DFT results

According to r2SCAN, Ir₈MgSc₄Lu₃ (space group #123) has a mean atomic volume of 17.1 Å³ per atom. According to r2SCAN, KBO₂ (space group #167) has a mean atomic volume of 14.2 Å³ per atom. Experimentally, it has a volume of 14.37 Å³/atom (diffraction). According to r2SCAN+U, VGaK₂O₄ (space group #61) (remark: the magnetic order is undecided) has a magnetic moment of 0.25 Bohr magnetons per atom. At the HSEsol level, SnGa₄S₄ (space group #205) shows a formation energy from the elements of -0.68 eV per atom. At the r2SCAN level, ZnInPS (space group R3m) shows a λ (r2SCAN, 0.1 holes/atom) of 0.29, a r2SCAN ωln for hole doping of 0.1 per atom of 13.4 meV, a superconducting critical temperature Tc at a hole doping of 0.1 per atom (anisotropic theory, r2SCAN) of 0.0 K and a r2SCAN superconducting transition temperature at a doping of 0.1 holes per atom of 0.0 K. According to r2SCAN+rVV10, the (10-12) surface of AcIn3 (space group P63/mmc) has a work function Φ of 3.47 eV. According to r2SCAN, SnZn₂GeAs₄ (space group #82) has a formation energy from the elements of -0.24 eV per atom. According to r2SCAN, La3RhO (space group Pnma) has a volumetric mass density of 7.39 g/cm^3, an energy relative to the most stable decomposition products of 28 meV/atom, an atomization energy per atom of 5.60 eV per atom and a DOS at the Fermi level of 0.69 per eV per atom. At the r2SCAN level, InAg₂BTe₄ (space group #82) shows a shear modulus G of 18 GPa and a Young's modulus of 48 GPa. According to Boltzmann equation in PET-MAD, on a structure that the potential relaxed and DFT didn't, ZnTl₂SiTe₄ (space group #15) (temperature: 300) has an avg. phonon linewidth/frequency (300 K, BTE, ML potential) of 19.26 %. According to Boltzmann equation in the hybrid HSE06, CuBO₃ (space group #62) (temperature: 100) has a mean phonon thermal conductivity at 100 K from Boltzmann transport with the HSE06 hybrid functional of 14.22 W/m·K, a HSE06-BTE phonon thermal conductivity at 100 K, minimised over all directions of 11.68 W/m·K, a highest-to-lowest directional ratio of lattice thermal conductivity κl at 100 K obtained by solving the BTE with HSE06 of 1.36, a HSE06 mean relative line width of the phonon modes at 100 K from the Peierls-Boltzmann equation of 1.13 % and an off-diagonal fraction κOD/κL at 100 K from phonon Boltzmann transport at the HSE06 level of 0.67 %. According to r2SCAN+U, Ga₂MnCo₂O₈ (space group #12) has a formation energy from the elements of -1.69 eV per atom. At the a photodiode's simulation (drift-diffusion, with HSE06's gap and AMSET on r2SCAN's bands) level, AlLaSr₂Ge₂O₉ (space group #63) shows a bandwidth-efficiency product of 0.00 GHz and a quantum efficiency at a wavelength of 248 nm of 0.00 %. At the r2SCAN+D4 level, As₂Se₃ (space group #166) shows a shear modulus G of 24 GPa and a Young's modulus of 60 GPa. Experimentally, As2Se3 (amorphous) has a shear modulus of 7 GPa (solid-like (unrelaxed) modulus of the glass) and a Young's modulus of 17.39 GPa. At the r2SCAN+rVV10, for one domain at 0 K level, Na₃SbSeS₃ (space group #161) shows an absolute c-axis piezoelectric strain coefficient d33 of 22.3 pC/N. According to r2SCAN+U, Cr₄AlLiO₈ (space group #216) has a magnetic moment of 0.00 Bohr magnetons per atom. At the PBEsol level, BiLuCl₆ (space group #146) shows a volumetric mass density of 3.80 g/cm^3 and an energy relative to the most stable decomposition products of 0 meV/atom. At the r2SCAN level, Ga₅PtCo₄ (space group #83) shows a formation energy from the elements of -0.25 eV per atom. According to r2SCAN, TaTi₂MgLiC₂O₃ (space group #156) has a shear modulus G of 84 GPa and a Young's modulus of 217 GPa. According to r2SCAN's bands fitted to HSE06's (with spin-orbit coupling), BiThNSe2 (space group P4/nmm) (temperature: 600, bands: hse06, carriers: electrons, doping: 19) has a HSE06+SOC band gap of the bands used of 0.31 eV. At the a learned potential, quasi-harmonic to first order, on a structure that the potential relaxed and DFT didn't level, Os₄Te₃Se₅ (space group #146) shows an αc (300 K, MLIP) of 6.3 10⁻⁶/K. According to G0W0 from r2SCAN, HfLiS₂ (space group #194) has an inelastic mean free path of electrons at 5 eV from one-shot GW of 0.6 nm, a quasihole lifetime at 2 eV from one-shot GW of 13.4 fs and a G0W0 hole inelastic mean free path at 2 eV of 3.8 nm. At the r2SCAN+D4 level, PaNTe (space group #129) shows a mean atomic volume of 22.0 Å³ per atom. At the PBE0, of the electrons alone, at long wavelengths level, Ti₃HfCa₄Si₄O₂₀ (space group #2) shows a birefringence magnitude of 0.148 and a RI of 1.901.